{"compound": "IrS6ScY2", "space_group": "P21/c", "method": "r²SCAN", "magnetic moment per atom [μ_B/atom]": 0.00}
{"compound": "AlGeLaN4Sr", "space_group": "I-4", "system": "site: Sr", "method": "an estimate of Ce³⁺'s light (PBEsol ΔSCF and a learned potential's force constants)", "Ce(III) luminescence Stokes shift (est.) [eV]": 0.40, "estimated PL linewidth of each Ce(III) doublet component at T = 300 K [meV]": 253}
{"compound": "LuHf2N2", "space_group": "R-3m", "system": "neutral N vacancy, N-rich", "method": "r²SCAN", "ΔEf [eV]": 4.39}
{"compound": "Ni5SbTe2", "space_group": "I4/mmm", "method": "r2SCAN+rVV10", "barrier height for layer gliding [meV Å⁻²]": 10.67, "interlayer sliding barrier (at the harder gap if there are two) [meV Å⁻²]": 10.67}